Task: estimate the GW (G₀W₀@PBE) result for antifluorite K<sub>2</sub>Te.
Answer: computed min. direct gap 4.024 eV

Task: estimate the vdW-DF-cx result for LiSbTe<sub>2</sub> [P-3m1].
Answer: computed min. direct gap 0.800 eV

Task: estimate the GW (G₀W₀@PBE) result for zinc-blende CdS.
Answer: computed min. direct gap 1.939 eV
In experiments on it, the band gap is 2.42 eV (sphalerite, 298 K).

Task: estimate the HSE06@PBE result for AgAsF<sub>4</sub> [Cmmm].
Answer: computed min. direct gap 3.899 eV

Task: estimate the GW (G₀W₀@PBE) result for SrTiO<sub>3</sub> [Amm2] (keeping the BaTiO<sub>3</sub> lattice).
Answer: computed min. direct gap 4.763 eV
As measured, unstrained SrTiO3 (Pm-3m) has a smallest direct gap of 3.85 eV (spectroscopic ellipsometry at room temperature).

Q: What does HSE06 give for zinc-blende AlP (+1.5% strain applied along the [001] axis)?
A: The computed min. direct gap is 4.257 eV.
In experiments on unstrained AlP (F-43m), the smallest direct gap is 3.6 eV (298 K, at zone centre).

Task: estimate the HSE06 result for GeSiO4 [P-3m1] (on the lattice of SnSiO4).
Answer: computed min. direct gap 3.185 eV

Q: What does HSE06@PBE give for wurtzite MgTe (at a pressure of 3 GPa)?
A: The computed min. direct gap is 3.650 eV.
When MgTe (β, wurtzite, P63mc) at ambient pressure is measured, the band gap is 3.49 eV (direct).

Q: What does HSE06@PBE give for Ru<sub>2</sub>GeSi [P2<sub>1</sub>] (+0.8% strain applied along the [001] axis) (remark: doubtful: the step to a band edge, which was taken from another method's bands, may not hold here)?
A: The computed min. direct gap is 0.362 eV.
As measured, unstrained RuSi0.5Ge0.5 (alloy, P213) has a band gap of 0.2 eV (electrical transport).

Task: estimate the TASK result for CdHgBe2S4 [P3m1] (-1.5% uniaxial strain along [0001]).
Answer: computed min. direct gap 2.212 eV

Q: What does LDA give for AlB<sub>5</sub>N<sub>6</sub> [R32]?
A: The computed min. direct gap is 3.649 eV.

Task: estimate the PBE result for zinc-blende BeSe [F-43m].
Answer: computed min. direct gap 4.410 eV
Measurements on it find a smallest direct gap of 5.5 eV (zincblende, direct gap at zone centre).

Task: estimate the PBE result for an isolated sheet of TiSn<sub>2</sub>S<sub>6</sub>.
Answer: computed min. direct gap 0.966 eV

Q: What does GW (G₀W₀@PBE) give for MgZnO<sub>2</sub> [P3m1] (under biaxial strain of +3% in the (0001) plane)?
A: The computed min. direct gap is 3.385 eV.
As measured, MgZnO2 (alloy, P63mc) has a band gap of 4.5 eV (film).

Q: What does vdW-DF-C09 give for Mg2SnSiO6 [R3] (+2.25% biaxial strain in the (10-10) plane, other dimensions held)?
A: The computed min. direct gap is 3.082 eV.

Q: What does HSE06@PBE give for SiGe [Imm2]?
A: The computed min. direct gap is 1.031 eV.